DFT results

chalcopyrite copper gallium ditelluride, +1.6% isotropic strain within the (001) plane | PET-OMAD-S (machine-learned potential) (remark: without LO-TO splitting) | ω<sub>max</sub>(Γ): 199 1/cm
Ba8NBi4F [C2/m] | PET-MAD-S 1.6 (machine-learned potential) (remark: without LO-TO splitting) | ω<sub>max</sub>(Γ): 400 1/cm
iron monoselenide, nanosheet | DFT (PBE) (remark: doubtful; without LO-TO splitting) | ω<sub>max</sub>(Γ): 330 1/cm
GaPSe<sub>3</sub> [#148] | DFT-LDA (remark: without LO-TO splitting) | ω<sub>max</sub>(Γ): 447 1/cm
LuScAl<sub>2</sub>O<sub>6</sub> [#14] | MACE-MPA-0 (machine-learned potential) (remark: without LO-TO splitting) | ω<sub>max</sub>(Γ): 798 1/cm
nickelous oxide, nanosheet | DFT (PBEsol) (remark: without LO-TO splitting) | ω<sub>max</sub>(Γ): 598 1/cm
lithium orthophosphate [#31], fixed Li<sub>3</sub>VO<sub>4</sub> cell | r2SCAN meta-GGA (remark: without LO-TO splitting) | ω<sub>max</sub>(Γ): 1027 1/cm; vs expt.: unstrained Li3PO4 (Pmn21): highest zone-centre phonon = 1093 cm⁻¹ (powder, infrared absorption)
B<sub>2</sub>AsSb [#115] | RPBE+D3 (remark: without LO-TO splitting) | ω<sub>max</sub>(Γ): 664 1/cm
YNbCoAu [Amm2] | SevenNet-l3i5 (machine-learned potential) (remark: without LO-TO splitting) | ω<sub>max</sub>(Γ): 201 1/cm
BaSrTi2O6 [Cm], +2% biaxial strain in the (001) plane, other dimensions held | rigid-ion Morse (force field) (remark: doubtful; without LO-TO splitting) | ω<sub>max</sub>(Γ): 680 1/cm
Co2P [Fm-3m], +2.25% biaxial strain in the (001) plane, other dimensions held | DFT (PBEsol) (remark: without LO-TO splitting) | ω<sub>max</sub>(Γ): 384 1/cm
Cu<sub>3</sub>PAs [#187] | PET-OMAD-S (machine-learned potential) (remark: without LO-TO splitting) | ω<sub>max</sub>(Γ): 426 1/cm
HgZn3SeSTe2 [Cm] | DFT (PBE) (remark: without LO-TO splitting) | ω<sub>max</sub>(Γ): 249 1/cm
TiSnSe<sub>4</sub> [#156], +0.75% axial strain in the [0001] direction | PBE+D3(BJ) (remark: without LO-TO splitting) | ω<sub>max</sub>(Γ): 271 1/cm
Cd2SSe [P3m1], -1.5% biaxial strain in the (0001) plane | Stillinger-Weber (force field) (remark: without LO-TO splitting) | ω<sub>max</sub>(Γ): 370 1/cm
Nb<sub>2</sub>Mo<sub>2</sub>CAs<sub>3</sub> [#156] | PET-MAD-S 1.6 (machine-learned potential) (remark: without LO-TO splitting) | ω<sub>max</sub>(Γ): 524 1/cm